L11 PtAg (R-3m); LDA; DOS within ~0.2 eV of E$_{F}$ 0.417 states/eV per atom; mean Fermi velocity ⟨v$_{F}$⟩ 8.207 10⁵ m/s
MoCu (#129); PBE; DOS within ~0.2 eV of E$_{F}$ 0.609 states/eV per atom; mean Fermi velocity ⟨v$_{F}$⟩ 3.951 10⁵ m/s
Pt2Ga3 (P-3m1), +1.5% biaxial strain in the (0001) plane, other dimensions held; r²SCAN; DOS within ~0.2 eV of E$_{F}$ 0.232 states/eV per atom; orientationally averaged unscreened plasma frequency 5.273 eV; unscreened plasma energy in the basal plane 5.729 eV; ħω_p,c 4.213 eV; product of resistivity and electron mean free path, averaged over directions 16.82 10⁻¹⁶ Ω m²; in-plane ρ$_{0}$ × λ (⊥ c) 14.76 10⁻¹⁶ Ω m²
tetragonal hafnium dihydride; LDA; DOS within ~0.2 eV of E$_{F}$ 0.182 states/eV per atom; mean Fermi velocity ⟨v$_{F}$⟩ 4.842 10⁵ m/s
fcc Ir (Fm-3m); PBE; DOS within ~0.2 eV of E$_{F}$ 0.961 states/eV per atom; mean Fermi velocity ⟨v$_{F}$⟩ 7.580 10⁵ m/s; orientationally averaged unscreened plasma frequency 10.38 eV; product of resistivity and electron mean free path, averaged over directions 3.746 10⁻¹⁶ Ω m² [observed: Ir (Fm-3m): product of resistivity and mean free path 3.8 10⁻¹⁶ Ω m² (film, 295 K, by Fuchs' model, Fuchs-Sondheimer fit of resistivity against thickness)]
Zr2TaHfN4 (P-6m2), on the lattice of Zr2TaNbN4; PBEsol; DOS within ~0.2 eV of E$_{F}$ 0.361 states/eV per atom
half-Heusler MgNiBi; PBEsol; DOS within ~0.2 eV of E$_{F}$ 0.481 states/eV per atom; mean Fermi velocity ⟨v$_{F}$⟩ 6.778 10⁵ m/s; Hill-averaged shear modulus G$_{H}$ 38.95 GPa; polycrystalline Young's modulus (Hill) 99.74 GPa; elastic constant C$_{11}$ 132.4 GPa; elastic constant C$_{12}$ 47.38 GPa
TeSe$_{3}$ (#167); r2SCAN+D4; DOS within ~0.2 eV of E$_{F}$ 0.464 states/eV per atom
cubic rhenium trioxide (#221), external pressure of 20 GPa; revPBE; DOS within ~0.2 eV of E$_{F}$ 0.200 states/eV per atom; mean Fermi velocity ⟨v$_{F}$⟩ 9.295 10⁵ m/s
WRu$_{2}$Al (#225); AM05; DOS within ~0.2 eV of E$_{F}$ 1.135 states/eV per atom; mean Fermi velocity ⟨v$_{F}$⟩ 2.438 10⁵ m/s
nickel monoboride (#63); PBEsol; DOS within ~0.2 eV of E$_{F}$ 0.284 states/eV per atom; mean Fermi velocity ⟨v$_{F}$⟩ 4.543 10⁵ m/s; orientationally averaged unscreened plasma frequency 4.956 eV; product of resistivity and electron mean free path, averaged over directions 10.81 10⁻¹⁶ Ω m²
rock-salt YS (Fm-3m); PBE; DOS within ~0.2 eV of E$_{F}$ 0.460 states/eV per atom; mean Fermi velocity ⟨v$_{F}$⟩ 8.638 10⁵ m/s; orientationally averaged unscreened plasma frequency 6.742 eV; product of resistivity and electron mean free path, averaged over directions 9.993 10⁻¹⁶ Ω m²
rock-salt tantalum monocarbide (#225), external pressure of 8 GPa; r²SCAN; DOS within ~0.2 eV of E$_{F}$ 0.295 states/eV per atom; mean Fermi velocity ⟨v$_{F}$⟩ 10.17 10⁵ m/s; orientationally averaged unscreened plasma frequency 8.567 eV; product of resistivity and electron mean free path, averaged over directions 6.900 10⁻¹⁶ Ω m² [observed: TaC (Fm-3m) at ambient pressure: plasma energy 7.9 eV (fit to optical phase data)]
α-Ti (P63/mmc), at 15 GPa; LDA; DOS within ~0.2 eV of E$_{F}$ 0.974 states/eV per atom; mean Fermi velocity ⟨v$_{F}$⟩ 2.746 10⁵ m/s
TaAl (Pm-3m); PBEsol; DOS within ~0.2 eV of E$_{F}$ 0.963 states/eV per atom; orientationally averaged unscreened plasma frequency 6.242 eV; product of resistivity and electron mean free path, averaged over directions 6.875 10⁻¹⁶ Ω m²
hcp lutetium; r²SCAN; DOS within ~0.2 eV of E$_{F}$ 1.652 states/eV per atom; Hill-averaged shear modulus G$_{H}$ 30.04 GPa; polycrystalline Young's modulus (Hill) 74.22 GPa; elastic constant C$_{11}$ 92.69 GPa; elastic constant C$_{12}$ 33.08 GPa; elastic constant C$_{13}$ 19.88 GPa [observed: shear modulus 27.2 GPa (hcp), Young's modulus 68.4 GPa (hcp), C11 86.2 GPa (295 K, measured values compiled by Hearmon), C12 32 GPa (hcp, single crystal, 300 K, adiabatic), C13 28 GPa (hcp, single crystal, 300 K)]